Relaxed structures from a DFT study of interstitial Mn in HfO2 (Pca21)

They can include metastable forms and reference structures, such as a clean host or a free molecule. Learned potentials proposed many of the starting structures, and made any amorphous part.

A periodic cell (Hf32MnO64, charge +3, net moment 2 μB), relaxed in DD-RSH-CAM with forces of up to 0.14 eV/Å left:
97
Lattice="10.4923 0 0 5.2462 -10.0601 0 5.2462 0 -10.1175" pbc="T T T"
Hf 10.674 -8.853 -10.062
Hf 16.343 -8.855 -10.054
Hf 18.58 -6.137 -10.113
Hf 10.67 -3.81 -10.115
Hf 8.048 -1.335 -10.095
Hf 13.398 -1.216 -10.098
Mn 13.791 -8.663 -9.927
O 12.464 -9.759 -9.072
O 14.909 -9.92 -8.994
O 14.532 -4.894 -8.855
O 20.094 -10.033 -8.829
O 11.904 -5.165 -8.841
O 17.17 -5.156 -8.842
O 9.294 -4.806 -8.842
O 12.253 -0.038 -8.834
O 13.791 -7.374 -8.553
O 8.631 -7.223 -8.393
O 11.243 -2.789 -8.363
O 6.058 -2.713 -8.446
O 16.574 -7.799 -8.302
O 13.873 -2.256 -8.312
O 8.606 -2.164 -8.326
O 11.202 -7.826 -8.231
Hf 10.285 -6.186 -7.564
Hf 15.592 -6.192 -7.597
Hf 7.708 -3.84 -7.575
Hf 10.349 -1.185 -7.559
Hf 12.913 -3.845 -7.54
Hf 18.286 -8.786 -7.436
Hf 5.03 -1.309 -7.437
Hf 12.897 -8.698 -7.251
O 14.27 -9.938 -6.354
O 6.395 -0.111 -6.396
O 9.018 -9.947 -6.253
O 6.41 -5.222 -6.323
O 11.667 -5.214 -6.303
O 9.028 -4.854 -6.302
O 14.316 -4.872 -6.326
O 11.648 -0.142 -6.331
O 14.782 -7.354 -6.027
O 9.64 -7.283 -5.856
O 7.045 -2.812 -5.861
O 12.333 -2.853 -5.805
O 9.721 -2.214 -5.825
O 17.538 -7.84 -5.747
O 4.442 -2.236 -5.723
O 12.246 -7.816 -5.596
Hf 15.83 -8.886 -5.087
Hf 8.003 -1.212 -5.065
Hf 10.548 -8.899 -4.994
Hf 8.011 -6.192 -5.016
Hf 13.255 -6.141 -5.005
Hf 5.391 -3.885 -5.023
Hf 10.606 -3.857 -5.028
Hf 13.202 -1.223 -5.004
O 14.477 -9.881 -3.823
O 6.634 -5.187 -3.784
O 11.855 -5.236 -3.771
O 9.262 -4.879 -3.779
O 14.492 -4.851 -3.796
O 6.6 -0.206 -3.844
O 11.821 -0.189 -3.828
O 9.205 -9.895 -3.743
O 5.923 -7.862 -3.306
O 8.58 -7.234 -3.274
O 13.856 -7.216 -3.311
O 5.95 -2.837 -3.261
O 11.201 -2.839 -3.289
O 8.573 -2.184 -3.313
O 11.157 -7.941 -3.193
O 3.312 -2.179 -3.229
Hf 7.616 -8.907 -2.635
Hf 12.97 -8.912 -2.597
Hf 5.063 -6.202 -2.507
Hf 10.32 -6.247 -2.513
Hf 12.914 -3.866 -2.539
Hf 7.698 -3.818 -2.533
Hf 5.075 -1.185 -2.526
Hf 10.308 -1.157 -2.528
O 14.317 -9.863 -1.256
O 6.461 -5.17 -1.268
O 9.103 -4.853 -1.283
O 3.84 -4.819 -1.274
O 6.506 -0.208 -1.283
O 1.141 -0.138 -1.275
O 8.904 -9.837 -1.223
O 11.684 -5.242 -1.248
O 7.216 -7.784 -0.787
O 12.546 -7.801 -0.842
O 12.386 -2.897 -0.776
O 4.529 -2.155 -0.755
O 9.791 -2.22 -0.797
O 4.613 -7.158 -0.716
O 7.183 -2.854 -0.728
O 9.759 -7.352 -0.637
Hf 7.987 -5.992 -0.032
Hf 10.674 -3.861 -0.009

A periodic cell (Hf32MnO64, charge +3, net moment 4 μB), relaxed in DD-RSH-CAM:
97
Lattice="10.4923 0 0 5.2462 -10.0601 0 5.2462 0 -10.1175" pbc="T T T"
Hf 10.632 -8.869 -10.06
Hf 16.39 -8.806 -10.059
Hf 18.597 -6.116 -10.113
Hf 8.002 -1.361 -10.084
Hf 13.377 -1.219 -10.091
Mn 13.737 -8.711 -9.918
O 12.288 -9.919 -8.969
O 14.858 -9.869 -8.995
O 14.539 -4.888 -8.853
O 20.014 -10.001 -8.816
O 11.914 -5.154 -8.841
O 17.177 -5.152 -8.848
O 9.302 -4.801 -8.842
O 12.211 -0.04 -8.829
O 13.789 -7.363 -8.54
O 6.065 -2.717 -8.456
O 8.63 -7.219 -8.397
O 11.254 -2.771 -8.37
O 16.582 -7.792 -8.29
O 8.619 -2.167 -8.324
O 13.881 -2.248 -8.319
O 11.2 -7.826 -8.249
Hf 10.289 -6.186 -7.566
Hf 15.591 -6.189 -7.589
Hf 7.709 -3.842 -7.57
Hf 10.345 -1.177 -7.56
Hf 12.922 -3.834 -7.538
Hf 5.056 -1.278 -7.471
Hf 18.292 -8.79 -7.432
Hf 12.869 -8.725 -7.27
O 14.266 -9.935 -6.357
O 9.026 -9.944 -6.25
O 6.413 -5.215 -6.327
O 11.665 -5.209 -6.307
O 9.032 -4.859 -6.301
O 14.315 -4.868 -6.327
O 6.385 -0.117 -6.344
O 11.65 -0.14 -6.334
O 14.809 -7.339 -6.009
O 9.641 -7.29 -5.867
O 7.057 -2.812 -5.86
O 12.34 -2.851 -5.805
O 4.455 -2.235 -5.764
O 9.729 -2.21 -5.833
O 17.55 -7.847 -5.737
O 12.249 -7.816 -5.62
Hf 15.835 -8.884 -5.087
Hf 8.002 -1.21 -5.062
Hf 10.551 -8.896 -4.981
Hf 8.015 -6.194 -5.011
Hf 13.26 -6.146 -5.014
Hf 5.39 -3.874 -5.03
Hf 10.609 -3.859 -5.029
Hf 13.22 -1.225 -5.014
O 14.485 -9.885 -3.821
O 6.634 -5.191 -3.789
O 11.865 -5.233 -3.782
O 9.263 -4.88 -3.779
O 14.498 -4.854 -3.801
O 6.609 -0.208 -3.822
O 11.828 -0.2 -3.831
O 9.213 -9.898 -3.739
O 5.93 -7.869 -3.299
O 8.588 -7.239 -3.27
O 13.863 -7.219 -3.319
O 5.951 -2.836 -3.263
O 11.202 -2.843 -3.289
O 3.327 -2.19 -3.251
O 8.58 -2.19 -3.316
O 11.175 -7.933 -3.2
Hf 7.618 -8.918 -2.641
Hf 12.979 -8.914 -2.602
Hf 12.921 -3.874 -2.558
Hf 10.33 -6.251 -2.5
Hf 5.07 -6.203 -2.515
Hf 7.7 -3.827 -2.542
Hf 5.071 -1.188 -2.508
Hf 10.307 -1.166 -2.526
O 14.303 -9.87 -1.252
O 6.475 -5.182 -1.27
O 11.707 -5.232 -1.26
O 3.857 -4.809 -1.28
O 9.109 -4.834 -1.281
O 6.494 -0.19 -1.274
O 1.124 -0.124 -1.277
O 8.882 -9.875 -1.235
O 7.218 -7.803 -0.759
O 12.577 -7.788 -0.845
O 12.373 -2.9 -0.799
O 9.79 -2.211 -0.783
O 9.826 -7.285 -0.664
O 4.622 -7.155 -0.721
O 7.173 -2.85 -0.743
O 4.518 -2.158 -0.741
Hf 8.004 -5.986 -0.022
Hf 10.673 -3.868 -0.015
Hf 5.432 -3.809 -0.001

A periodic cell (Hf32MnO64, charge +2, net moment 1 μB), relaxed in DD-RSH-CAM with forces of up to 0.12 eV/Å left:
97
Lattice="10.4923 0 0 5.2462 -10.0601 0 5.2462 0 -10.1175" pbc="T T T"
Hf 10.651 -8.86 -10.085
Hf 16.224 -8.881 -10.082
Hf 18.56 -6.158 -10.112
Hf 10.669 -3.829 -10.114
Hf 8.077 -1.289 -10.109
Hf 13.366 -1.206 -10.105
Mn 13.701 -8.657 -9.892
O 12.317 -9.879 -9.021
O 14.829 -9.944 -8.944
O 14.533 -4.859 -8.857
O 19.995 -9.985 -8.825
O 11.903 -5.178 -8.845
O 17.162 -5.167 -8.846
O 9.289 -4.822 -8.849
O 12.155 -0.088 -8.846
O 13.785 -7.284 -8.437
O 8.608 -7.216 -8.368
O 11.233 -2.81 -8.357
O 6.027 -2.746 -8.408
O 11.181 -7.84 -8.259
O 16.534 -7.829 -8.318
O 8.604 -2.179 -8.331
O 13.852 -2.23 -8.311
Hf 10.296 -6.186 -7.571
Hf 15.579 -6.201 -7.599
Hf 12.921 -3.851 -7.553
Hf 7.705 -3.844 -7.578
Hf 10.353 -1.189 -7.56
Hf 18.259 -8.825 -7.493
Hf 5.024 -1.279 -7.467
Hf 12.886 -8.765 -7.347
O 6.395 -0.136 -6.368
O 9.028 -9.925 -6.272
O 14.282 -9.91 -6.336
O 6.423 -5.219 -6.329
O 11.676 -5.209 -6.309
O 14.315 -4.86 -6.33
O 9.041 -4.849 -6.308
O 11.663 -0.154 -6.33
O 14.907 -7.272 -5.911
O 7.103 -7.864 -5.763
O 9.697 -7.246 -5.827
O 7.081 -2.822 -5.84
O 12.348 -2.848 -5.806
O 9.736 -2.201 -5.811
O 12.301 -7.837 -5.655
O 4.465 -2.224 -5.749
Hf 15.859 -8.877 -5.079
Hf 8.016 -1.202 -5.057
Hf 10.578 -8.886 -5.006
Hf 8.019 -6.197 -5.031
Hf 13.272 -6.16 -5.021
Hf 5.404 -3.883 -5.035
Hf 10.623 -3.859 -5.035
Hf 13.222 -1.207 -5.022
O 9.23 -9.89 -3.766
O 14.5 -9.878 -3.81
O 6.646 -5.192 -3.791
O 11.875 -5.227 -3.777
O 9.274 -4.872 -3.783
O 14.51 -4.852 -3.795
O 6.624 -0.19 -3.83
O 11.853 -0.185 -3.821
O 5.939 -7.867 -3.302
O 8.587 -7.224 -3.273
O 13.848 -7.21 -3.291
O 5.959 -2.835 -3.271
O 11.206 -2.84 -3.282
O 8.581 -2.178 -3.294
O 11.174 -7.921 -3.212
O 3.32 -2.18 -3.246
Hf 7.646 -8.899 -2.613
Hf 12.972 -8.901 -2.577
Hf 5.072 -6.206 -2.511
Hf 10.318 -6.236 -2.51
Hf 12.928 -3.864 -2.536
Hf 7.699 -3.826 -2.536
Hf 5.075 -1.179 -2.533
Hf 10.323 -1.159 -2.528
O 8.982 -9.859 -1.25
O 14.326 -9.859 -1.252
O 6.46 -5.171 -1.271
O 11.688 -5.231 -1.253
O 3.835 -4.83 -1.272
O 9.102 -4.841 -1.282
O 6.507 -0.213 -1.286
O 1.168 -0.139 -1.283
O 7.141 -7.767 -0.809
O 12.494 -7.827 -0.812
O 1.906 -2.878 -0.765
O 4.55 -2.176 -0.767
O 9.798 -2.198 -0.775
O 9.729 -7.308 -0.653
O 4.57 -7.17 -0.726
O 7.186 -2.858 -0.729
Hf 8.01 -6.031 -0.023
Hf 10.678 -3.853 -0.006

A periodic cell (Hf32MnO64, charge +2, net moment 5 μB), relaxed in DD-RSH-CAM with forces of up to 0.13 eV/Å left:
97
Lattice="10.4923 0 0 5.2462 -10.0601 0 5.2462 0 -10.1175" pbc="T T T"
Hf 10.637 -8.86 -10.089
Hf 16.274 -8.887 -10.086
Hf 18.561 -6.148 -10.114
Hf 10.663 -3.823 -10.114
Hf 8.066 -1.325 -10.089
Hf 13.368 -1.212 -10.108
Mn 13.656 -8.648 -9.898
O 14.847 -10.003 -8.968
O 12.247 -9.956 -8.947
O 14.528 -4.846 -8.862
O 19.973 -9.964 -8.826
O 11.9 -5.165 -8.846
O 17.154 -5.173 -8.847
O 9.287 -4.824 -8.85
O 12.166 -0.08 -8.849
O 8.61 -7.21 -8.366
O 13.788 -7.237 -8.383
O 6.033 -2.753 -8.415
O 11.245 -2.806 -8.359
O 11.193 -7.832 -8.269
O 16.53 -7.836 -8.315
O 8.613 -2.205 -8.324
O 13.864 -2.218 -8.309
Hf 10.296 -6.182 -7.569
Hf 15.568 -6.204 -7.6
Hf 7.698 -3.859 -7.571
Hf 12.93 -3.842 -7.553
Hf 10.356 -1.204 -7.552
Hf 18.267 -8.823 -7.491
Hf 5.057 -1.252 -7.495
Hf 12.869 -8.744 -7.293
O 9.039 -9.922 -6.282
O 14.278 -9.915 -6.345
O 6.422 -5.219 -6.324
O 11.681 -5.209 -6.309
O 9.044 -4.853 -6.307
O 14.32 -4.852 -6.324
O 11.671 -0.161 -6.337
O 6.39 -0.125 -6.334
O 14.895 -7.285 -5.914
O 7.104 -7.867 -5.763
O 9.699 -7.246 -5.831
O 7.085 -2.822 -5.839
O 12.35 -2.848 -5.808
O 4.476 -2.218 -5.778
O 9.736 -2.204 -5.796
O 12.292 -7.831 -5.624
Hf 15.86 -8.885 -5.091
Hf 8.015 -1.203 -5.051
Hf 10.564 -8.883 -4.989
Hf 8.017 -6.198 -5.028
Hf 13.281 -6.15 -5.016
Hf 5.405 -3.875 -5.035
Hf 10.622 -3.863 -5.029
Hf 13.236 -1.207 -5.037
O 9.219 -9.894 -3.782
O 14.499 -9.876 -3.813
O 6.648 -5.196 -3.788
O 11.88 -5.226 -3.78
O 9.271 -4.873 -3.783
O 14.517 -4.859 -3.795
O 6.62 -0.191 -3.821
O 11.85 -0.199 -3.825
O 5.933 -7.873 -3.33
O 8.592 -7.235 -3.28
O 13.847 -7.209 -3.284
O 5.962 -2.834 -3.275
O 11.206 -2.846 -3.276
O 3.332 -2.196 -3.273
O 8.583 -2.17 -3.287
O 11.171 -7.927 -3.193
Hf 7.636 -8.907 -2.623
Hf 12.975 -8.906 -2.582
Hf 5.082 -6.221 -2.507
Hf 10.318 -6.241 -2.499
Hf 12.936 -3.868 -2.542
Hf 7.692 -3.818 -2.546
Hf 5.062 -1.169 -2.529
Hf 10.326 -1.16 -2.528
O 8.993 -9.911 -1.297
O 14.33 -9.859 -1.255
O 11.697 -5.229 -1.258
O 6.452 -5.15 -1.274
O 3.839 -4.831 -1.276
O 9.098 -4.824 -1.287
O 6.518 -0.223 -1.286
O 1.169 -0.123 -1.278
O 7.087 -7.712 -0.864
O 12.513 -7.831 -0.806
O 12.398 -2.888 -0.774
O 4.54 -2.188 -0.771
O 9.808 -2.189 -0.768
O 9.774 -7.262 -0.65
O 4.556 -7.167 -0.723
O 7.188 -2.86 -0.725
Hf 7.993 -5.985 -0.033
Hf 10.678 -3.857 -0.01

A periodic cell (Hf32MnO64, charge +1, net moment 2 μB), relaxed in DD-RSH-CAM with forces of up to 0.11 eV/Å left:
97
Lattice="10.4923 0 0 5.2462 -10.0601 0 5.2462 0 -10.1175" pbc="T T T"
Hf 10.632 -8.866 -10.093
Hf 16.097 -8.869 -10.08
Hf 10.66 -3.833 -10.111
Hf 8.042 -1.264 -10.072
Hf 13.314 -1.185 -10.11
Mn 13.63 -8.639 -9.889
O 14.638 -9.939 -8.85
O 11.908 -5.181 -8.856
O 17.153 -5.202 -8.863
O 9.291 -4.847 -8.86
O 14.531 -4.847 -8.861
O 19.821 -9.888 -8.837
O 6.72 -0.165 -8.829
O 11.998 -0.157 -8.836
O 13.781 -7.271 -8.418
O 11.186 -7.88 -8.3
O 16.496 -7.862 -8.309
O 8.593 -7.205 -8.342
O 5.986 -2.837 -8.339
O 11.228 -2.83 -8.335
O 8.612 -2.219 -8.32
O 13.854 -2.186 -8.321
Hf 10.319 -6.205 -7.58
Hf 15.572 -6.205 -7.601
Hf 7.701 -3.871 -7.577
Hf 12.945 -3.834 -7.569
Hf 5.088 -1.185 -7.574
Hf 10.349 -1.19 -7.557
Hf 18.239 -8.869 -7.547
Hf 12.895 -8.891 -7.436
O 9.073 -9.893 -6.3
O 14.31 -9.912 -6.3
O 6.435 -5.221 -6.339
O 11.695 -5.204 -6.326
O 9.068 -4.859 -6.325
O 14.322 -4.86 -6.34
O 6.424 -0.176 -6.288
O 11.696 -0.172 -6.324
O 14.973 -7.244 -5.874
O 7.146 -7.884 -5.776
O 9.754 -7.22 -5.809
O 7.151 -2.861 -5.794
O 12.393 -2.85 -5.796
O 4.524 -2.193 -5.799
O 9.772 -2.191 -5.787
O 12.357 -7.858 -5.738
Hf 15.886 -8.883 -5.076
Hf 8.034 -6.203 -5.051
Hf 5.411 -3.857 -5.065
Hf 13.284 -1.195 -5.051
Hf 10.627 -8.875 -5.014
Hf 13.283 -6.184 -5.049
Hf 10.652 -3.86 -5.045
Hf 8.033 -1.197 -5.027
O 9.269 -9.882 -3.767
O 14.531 -9.874 -3.787
O 6.657 -5.196 -3.802
O 11.909 -5.206 -3.8
O 9.28 -4.851 -3.799
O 14.531 -4.849 -3.807
O 6.656 -0.175 -3.79
O 11.891 -0.188 -3.813
O 5.952 -7.864 -3.316
O 8.599 -7.215 -3.288
O 13.849 -7.204 -3.287
O 5.966 -2.824 -3.281
O 11.209 -2.842 -3.266
O 3.345 -2.179 -3.266
O 8.594 -2.163 -3.251
O 11.207 -7.885 -3.243
Hf 7.663 -8.88 -2.611
Hf 12.97 -8.885 -2.547
Hf 5.082 -6.2 -2.527
Hf 10.331 -6.212 -2.522
Hf 12.944 -3.857 -2.542
Hf 7.695 -3.828 -2.549
Hf 5.083 -1.179 -2.518
Hf 10.339 -1.159 -2.513
O 14.326 -9.862 -1.254
O 6.454 -5.157 -1.282
O 11.708 -5.203 -1.273
O 3.84 -4.831 -1.278
O 9.103 -4.785 -1.292
O 6.479 -0.193 -1.272
O 1.193 -0.114 -1.264
O 9.003 -9.847 -1.228
O 7.094 -7.726 -0.862
O 12.45 -7.843 -0.774
O 1.904 -2.861 -0.757
O 4.542 -7.188 -0.742
O 9.778 -7.179 -0.729
O 7.17 -2.846 -0.733
O 4.538 -2.168 -0.746
O 9.809 -2.154 -0.721
Hf 13.304 -6.173 -0.003
Hf 8.029 -6.034 -0.04
Hf 10.676 -3.845 -0.003

A periodic cell (Hf32MnO64, charge -2, net moment 1 μB), relaxed in DD-RSH-CAM:
97
Lattice="10.4923 0 0 5.2462 -10.0601 0 5.2462 0 -10.1175" pbc="T T T"
Hf 16.088 -8.898 -10.085
Hf 18.555 -6.201 -10.106
Hf 13.247 -6.017 -10.087
Hf 10.634 -3.809 -10.094
Hf 8.012 -1.128 -10.087
Hf 10.85 -8.883 -10.021
Mn 13.634 -8.463 -9.984
O 19.771 -9.862 -8.865
O 17.135 -5.231 -8.854
O 14.527 -9.895 -8.841
O 11.829 -5.212 -8.799
O 9.255 -4.821 -8.845
O 14.508 -4.785 -8.83
O 6.544 -0.363 -8.754
O 11.937 -0.229 -8.819
O 16.486 -7.896 -8.289
O 8.557 -7.174 -8.287
O 5.934 -2.911 -8.277
O 11.204 -2.852 -8.298
O 8.587 -2.201 -8.299
O 13.818 -2.175 -8.292
O 11.116 -7.914 -8.166
O 13.828 -7.155 -8.22
Hf 18.232 -8.896 -7.584
Hf 10.295 -6.181 -7.556
Hf 15.554 -6.206 -7.591
Hf 7.679 -3.859 -7.581
Hf 12.935 -3.853 -7.562
Hf 5.05 -1.197 -7.573
Hf 10.31 -1.176 -7.583
Hf 12.877 -8.905 -7.521
O 9.082 -9.897 -6.325
O 14.334 -9.901 -6.317
O 6.449 -5.226 -6.301
O 11.696 -5.209 -6.293
O 9.064 -4.849 -6.315
O 14.325 -4.843 -6.298
O 6.432 -0.191 -6.268
O 11.715 -0.196 -6.342
O 7.182 -7.908 -5.789
O 9.778 -7.194 -5.765
O 15.035 -7.209 -5.796
O 7.16 -2.864 -5.773
O 12.404 -2.862 -5.778
O 4.532 -2.204 -5.76
O 9.786 -2.186 -5.775
O 12.403 -7.872 -5.696
Hf 15.903 -8.899 -5.109
Hf 13.296 -1.195 -5.06
Hf 10.665 -8.863 -5.026
Hf 8.038 -6.216 -5.044
Hf 13.315 -6.203 -5.019
Hf 5.421 -3.873 -5.023
Hf 10.66 -3.861 -5.027
Hf 8.031 -1.181 -5.05
O 9.283 -9.901 -3.827
O 14.534 -9.881 -3.816
O 6.698 -5.21 -3.763
O 11.938 -5.202 -3.777
O 9.293 -4.864 -3.798
O 14.581 -4.881 -3.76
O 6.667 -0.18 -3.784
O 11.887 -0.21 -3.839
O 5.948 -7.883 -3.382
O 8.618 -7.243 -3.307
O 11.2 -2.86 -3.253
O 5.966 -2.833 -3.259
O 3.34 -2.191 -3.269
O 8.58 -2.174 -3.265
O 11.214 -7.896 -3.229
O 13.864 -7.208 -3.231
Hf 7.667 -8.901 -2.625
Hf 12.985 -8.898 -2.533
Hf 5.132 -6.266 -2.451
Hf 10.321 -6.217 -2.495
Hf 12.954 -3.854 -2.497
Hf 7.697 -3.826 -2.506
Hf 5.075 -1.155 -2.512
Hf 10.323 -1.163 -2.524
O 14.339 -9.901 -1.303
O 9.123 -9.84 -1.326
O 11.723 -5.214 -1.262
O 6.415 -5.096 -1.261
O 9.136 -4.771 -1.302
O 1.214 -0.196 -1.327
O 6.524 -0.225 -1.281
O 3.832 -4.849 -1.25
O 7.021 -7.671 -1.068
O 12.476 -7.851 -0.782
O 4.569 -7.192 -0.655
O 9.815 -7.139 -0.713
O 1.885 -2.852 -0.742
O 7.165 -2.826 -0.706
O 4.526 -2.156 -0.74
O 9.794 -2.164 -0.714
Hf 10.681 -3.848 0
Hf 8.078 -1.148 -0.002

A periodic cell (Hf32MnO64, charge -3, net moment 2 μB), relaxed in DD-RSH-CAM with forces of up to 0.13 eV/Å left:
97
Lattice="10.4923 0 0 5.2462 -10.0601 0 5.2462 0 -10.1175" pbc="T T T"
Hf 16.084 -8.893 -10.074
Mn 13.621 -8.453 -10.06
Hf 18.55 -6.199 -10.097
Hf 13.221 -6.034 -10.074
Hf 10.609 -3.79 -10.091
Hf 7.996 -1.087 -10.088
Hf 10.968 -8.832 -9.966
O 14.582 -9.942 -8.855
O 19.781 -9.868 -8.881
O 17.128 -5.233 -8.85
O 11.811 -5.238 -8.788
O 9.243 -4.814 -8.834
O 14.496 -4.788 -8.833
O 11.949 -0.232 -8.827
O 6.542 -0.401 -8.737
O 16.488 -7.897 -8.285
O 8.543 -7.157 -8.265
O 5.921 -2.928 -8.271
O 11.208 -2.87 -8.296
O 8.585 -2.208 -8.298
O 13.817 -2.182 -8.285
O 13.836 -7.12 -8.173
O 11.049 -7.971 -8.003
Hf 12.873 -8.878 -7.555
Hf 18.249 -8.903 -7.603
Hf 15.558 -6.2 -7.585
Hf 7.674 -3.855 -7.577
Hf 12.94 -3.868 -7.561
Hf 5.048 -1.194 -7.577
Hf 10.323 -1.19 -7.589
Hf 10.285 -6.18 -7.531
O 14.338 -9.907 -6.352
O 11.736 -0.21 -6.362
O 9.093 -9.897 -6.334
O 6.453 -5.227 -6.285
O 11.704 -5.211 -6.282
O 9.065 -4.843 -6.308
O 14.334 -4.839 -6.289
O 6.448 -0.197 -6.269
O 7.202 -7.92 -5.806
O 15.052 -7.207 -5.795
O 7.163 -2.867 -5.77
O 12.407 -2.866 -5.779
O 4.539 -2.208 -5.751
O 9.791 -2.187 -5.772
O 12.436 -7.88 -5.651
O 9.785 -7.169 -5.728
Hf 15.903 -8.918 -5.154
Hf 8.029 -1.17 -5.071
Hf 13.304 -1.198 -5.068
Hf 10.682 -8.858 -5.049
Hf 8.034 -6.219 -5.041
Hf 13.351 -6.208 -4.985
Hf 5.42 -3.883 -5
Hf 10.667 -3.863 -5.017
O 14.529 -9.88 -3.852
O 11.877 -0.23 -3.859
O 9.281 -9.897 -3.848
O 11.951 -5.206 -3.768
O 9.305 -4.867 -3.795
O 6.658 -0.185 -3.79
O 6.723 -5.21 -3.74
O 14.6 -4.888 -3.742
O 5.941 -7.905 -3.467
O 8.635 -7.253 -3.328
O 5.963 -2.826 -3.252
O 3.334 -2.192 -3.274
O 8.573 -2.178 -3.282
O 11.208 -7.894 -3.228
O 13.893 -7.212 -3.187
O 11.201 -2.869 -3.245
Hf 7.642 -8.895 -2.649
Hf 12.974 -8.901 -2.546
Hf 10.314 -6.216 -2.497
Hf 12.967 -3.86 -2.485
Hf 7.697 -3.813 -2.493
Hf 10.309 -1.16 -2.541
Hf 5.065 -1.143 -2.521
Hf 5.211 -6.351 -2.372
O 14.28 -9.946 -1.36
O 9.108 -9.825 -1.355
O 6.938 -7.513 -1.277
O 11.714 -5.211 -1.256
O 9.118 -4.78 -1.302
O 1.179 -0.185 -1.346
O 6.493 -0.212 -1.282
O 6.402 -5.043 -1.24
O 3.829 -4.858 -1.234
O 12.479 -7.846 -0.785
O 4.51 -2.149 -0.752
O 9.799 -7.139 -0.707
O 1.883 -2.846 -0.734
O 7.157 -2.808 -0.698
O 9.788 -2.173 -0.723
O 4.584 -7.179 -0.573
Hf 10.673 -3.847 -0.002
Hf 8.079 -1.135 -0.01

A periodic cell (Hf32MnO64, charge +3, net moment 4 μB), relaxed in DD-RSH-CAM with forces of up to 0.23 eV/Å left:
97
Lattice="10.4923 0 0 5.2462 -10.0601 0 5.2462 0 -10.1175" pbc="T T T"
Hf 10.613 -8.869 -10.065
Hf 16.33 -8.822 -10.09
Hf 18.587 -6.124 -10.109
Hf 10.673 -3.815 -10.116
Hf 8.005 -1.363 -10.078
Hf 13.353 -1.224 -10.103
Mn 13.702 -8.7 -9.902
O 12.233 -9.953 -8.96
O 14.795 -9.849 -8.962
O 17.171 -5.155 -8.851
O 14.536 -4.886 -8.855
O 19.935 -9.948 -8.8
O 11.913 -5.156 -8.848
O 9.298 -4.809 -8.847
O 12.127 -0.089 -8.841
O 13.765 -7.361 -8.526
O 8.621 -7.211 -8.372
O 11.245 -2.787 -8.361
O 6.059 -2.722 -8.442
O 16.571 -7.812 -8.315
O 8.616 -2.167 -8.324
O 13.875 -2.232 -8.323
O 11.187 -7.84 -8.245
Hf 10.295 -6.188 -7.562
Hf 15.597 -6.201 -7.597
Hf 7.711 -3.847 -7.57
Hf 10.353 -1.17 -7.574
Hf 18.281 -8.832 -7.482
Hf 12.925 -3.832 -7.542
Hf 5.052 -1.252 -7.493
Hf 12.858 -8.757 -7.273
O 14.278 -9.926 -6.344
O 6.421 -5.218 -6.338
O 11.683 -5.21 -6.313
O 9.04 -4.855 -6.308
O 14.323 -4.866 -6.335
O 11.664 -0.154 -6.337
O 6.39 -0.13 -6.336
O 9.036 -9.923 -6.249
O 14.854 -7.317 -5.98
O 7.09 -7.862 -5.759
O 9.692 -7.251 -5.82
O 12.358 -2.857 -5.796
O 7.085 -2.83 -5.84
O 4.475 -2.222 -5.784
O 9.747 -2.2 -5.828
O 12.281 -7.835 -5.618
Hf 15.856 -8.885 -5.088
Hf 8.017 -1.212 -5.053
Hf 10.56 -8.891 -4.973
Hf 8.02 -6.203 -5.025
Hf 13.272 -6.15 -5.024
Hf 5.396 -3.874 -5.047
Hf 10.616 -3.858 -5.039
Hf 13.234 -1.219 -5.022
O 14.501 -9.881 -3.813
O 6.634 -5.194 -3.8
O 11.868 -5.235 -3.788
O 9.263 -4.872 -3.785
O 14.5 -4.851 -3.807
O 6.623 -0.203 -3.821
O 11.845 -0.2 -3.833
O 9.224 -9.899 -3.731
O 5.938 -7.866 -3.305
O 8.584 -7.234 -3.265
O 13.86 -7.211 -3.306
O 5.955 -2.838 -3.273
O 11.204 -2.848 -3.284
O 3.332 -2.192 -3.253
O 8.584 -2.182 -3.298
O 11.176 -7.933 -3.183
Hf 7.622 -8.916 -2.64
Hf 12.986 -8.912 -2.603
Hf 12.924 -3.877 -2.558
Hf 7.698 -3.834 -2.556
Hf 5.072 -6.199 -2.524
Hf 10.326 -6.239 -2.509
Hf 5.078 -1.198 -2.519
Hf 10.319 -1.167 -2.526
O 6.477 -5.182 -1.275
O 11.709 -5.237 -1.261
O 3.857 -4.811 -1.279
O 9.113 -4.817 -1.284
O 6.497 -0.197 -1.283
O 1.133 -0.112 -1.283
O 14.307 -9.868 -1.245
O 8.901 -9.844 -1.212
O 7.202 -7.799 -0.751
O 12.563 -7.816 -0.816
O 12.378 -2.898 -0.795
O 9.798 -2.191 -0.762
O 9.802 -7.269 -0.659
O 4.609 -7.158 -0.724
O 7.17 -2.854 -0.749
O 4.522 -2.148 -0.738
Hf 8.01 -5.978 -0.029
Hf 10.676 -3.865 -0.013
